Simulation summary

Calculations on barium strontium tantalum oxide (Ba3SrTa2O9) in No. 176 with r2SCAN meta-GGA yield a mean atomic volume of 16.5 Å³ per atom. As measured, it has a volume of 16.35 Å³/atom (diffraction).
Calculations on thallic fluoride in No. 62 with r2SCAN meta-GGA yield a mean atomic volume of 12.5 Å³ per atom. As measured, it has a volume of 12.25 Å³/atom (diffraction).